FeKO2Rb in P2_12_12_1
functional: PBE+U
cell volume per atom: 25 Å³/atom

BeS2Zn in P3m1
functional: GW (G0W0@PBE)
computed bandgap: 4.4 eV

InPdSn4Y2 in P4/mmm, +1.5% uniaxial deformation along [110]
functional: DFT-PBEsol
unit-cell edge length a: 4.623 Å
unit-cell edge length c: 8.612 Å
density: 7.886 g cm⁻³
average nearest-neighbor distance ⟨d_NN⟩: 3.109 Å
minimum first-shell coordination distance d_min of Y: 3.066 Å
longest Y–neighbour distance in the first coordination sphere: 3.302 Å

C2Si3 in Imm2
functional: DFT (LDA)
DOS near E_F (about ±0.2 eV): 0.289 states/eV per atom

Al2BaO6Zr in P4/mmm
functional: HSE06@PBE
computed bandgap: 3.6 eV

CdMgS2 in R3m
functional: SevenNet-0 (machine-learned potential)
cell volume per atom: 25 Å³/atom

Sb2SeTe2, 2D slab
functional: DFT-PBEsol
wavenumber of the lowest-lying optical phonon at the Brillouin zone centre (negative if imaginary): 50.61 cm^-1

MgMnTe2 in P-4m2, +1.2% uniaxial deformation along [001]
functional: DFT-PBE
max. Γ phonon freq. (computed cell): 251.8 cm^-1
largest local magnetic moment (spin contribution): 4.171 μB
energy relative to the unstrained structure: 0.312 meV atom⁻¹
σ (uniaxial, tension positive): 0.259 GPa

LiS2V in C2/m
functional: vdW-DF-cx
net magnetic moment μ: 0.0 μ_B/atom

Cu5Mn in P2/m, +2.25% uniaxial deformation along [001]
functional: DFT-PBE
cell volume per atom: 12 Å³/atom

O6Pb2SbSc in P4/mmm, (100) biaxial strain, ε = +3.6%
functional: DFT-r2SCAN
computed bandgap: 2.5 eV

Hf3S2Se2Te2, 2D slab, biaxial in-plane strain ε = +0.5%
functional: DFT-r2SCAN
E_vac − E_F: 4.9 eV

Al4N3P in P-6m2
functional: DFT-PBEsol
remark: doubtful: the gap is so narrow that the bands may be inverted
direction-averaged hole mass m_h (harmonic mean): 0.086 mₑ

CoNi4Si10 in I4/mmm, -3% uniaxial strain along [100]
functional: GFN1-xTB (tight binding)
cell volume per atom: 15 Å³/atom

HfO8Ti2Zr in C2/m, (100) biaxial strain, ε = -0.5%
functional: DFT-r2SCAN
direction-averaged hole mass m_h (harmonic mean): 2.005 mₑ
energy relative to the unstrained structure: 0.640 meV atom⁻¹
mean biaxial stress (tension positive): -1.597 GPa

PbCdSe2 in R3m
functional: HSE06@PBE
computed lowest direct bandgap: 2.196 eV

α-Pt2Si, (110) biaxial strain, ε = +3.6%
functional: MACE-MPA-0 (machine-learned potential)
remark: doubtful
cell volume per atom: 16 Å³/atom
observed: unstrained Pt2Si (I4/mmm): volume = 15.49 Å³/atom (diffraction)

Mg8S3Se3Te2 in P3m1
functional: DFT (LDA)
cell volume per atom: 25 Å³/atom

CaIn2Si2 in P4mm
functional: revTPSS
remark: doubtful: it includes the strain energy of another functional's geometry
formation enthalpy: 0.0 eV per atom

SnGeO4 in P2/c, +2% biaxial strain in the (001) plane
functional: DFT-PBE
energy relative to the unstrained structure: 8.206 meV atom⁻¹
mean biaxial stress (tension positive): 6.054 GPa

MnO2 in Fm-3m
functional: DFT (LDA)
DOS near E_F (about ±0.2 eV): 0.744 states/eV per atom
mean Fermi velocity ⟨v_F⟩: 1.396 10⁵ m/s
spin polarization around the Fermi energy: -94.33 %
largest local magnetic moment (spin contribution): 0.993 μB
observed: MnO2 (rutile, P42/mnm): ordered moment = 2.34 μB (for Mn, neutron scattering)

S2W, 2D slab
functional: DFT-PBE
E_vac − E_VBM: 5.7 eV

PdTiZn2 in Fm-3m, +1.6% uniaxial deformation along [110]
functional: AM05
cell volume per atom: 14 Å³/atom

ordered W0.5Mo0.5O3 in Pmm2, +1.5% uniaxial deformation along [001]
functional: DFT-PBEsol
unit-cell edge length a: 3.759 Å
b-axis length: 7.469 Å
unit-cell edge length c: 4.012 Å
density: 5.540 g cm⁻³
average nearest-neighbor distance ⟨d_NN⟩: 1.814 Å
minimum first-shell coordination distance d_min of W: 1.759 Å